Simulation summary

Within rVV10, VCl2 (space group C2/m) is found to have a largest local spin magnetic moment μ_spin of 2.464 μ_B.
cubic double perovskite Sr2MnWO6 was studied in DFT (PBEsol), where its largest local spin magnetic moment μ_spin equals 1.255 μ_B. Experimentally, Sr2MnWO6 (P21/c) has an ordered moment of 4.54 μB (for Mn, 2.4 K, neutron powder diffraction).